Formula	Space group	observed	Method	Volume per atom [Å³/atom]
monoclinic ZrO2	-	volume = 11.73 Å³/atom (298 K, diffraction)	rev-vdW-DF2	12
CdIn2S4	Fd-3m	volume = 22.48 Å³/atom (diffraction)	RPBE	25
chalcopyrite AgInTe2	-	volume = 33.02 Å³/atom (diffraction)	r²SCAN	34
EuSe2	I4/mcm	-	rVV10	26
chalcopyrite CuInSe2	I-42d	volume = 24.24 Å³/atom (diffraction)	r²SCAN	25
B35 FeGe	-	FeGe (P213): volume = 12.89 Å³/atom (diffraction)	r²SCAN0	16
chalcopyrite TlCuSe2	-	volume = 24.81 Å³/atom (diffraction)	OFR2	25
AgTe	Pnma	volume = 25.74 Å³/atom (diffraction)	r²SCAN	27